Task: estimate the PBEsol result for tetragonal Be2SSe (I-42d) (at 4 gigapascals).
Answer: volume 14.9 Å³ per atom

Task: estimate the MACE-MPA-0 (machine-learned potential) result for orthorhombic Hf3TaC4 (Cmmm).
Answer: lowest optical phonon at the zone centre (negative if imaginary) 108.2 cm⁻¹

In the lab, unstrained TeO2 (P43212) shows a highest zone-centre phonon of 786 cm⁻¹ (single crystal, 85 K, Raman scattering).
Q: What does PBEsol give for orthorhombic tellurium(IV) oxide (Fdd2) (+3% biaxial strain in (001), no Poisson relaxation) (remark: without LO-TO splitting)?
A: The highest zone-center phonon frequency is 709 cm⁻¹.

When CO2 (Pa-3) at ambient pressure is measured, the volume is 14.82 Å³/atom (150 K, diffraction).
Task: estimate the PBEsol+D3(BJ) result for rhombohedral carbon dioxide (R-3m) (at 6 gigapascals).
Answer: volume 10.4 Å³ per atom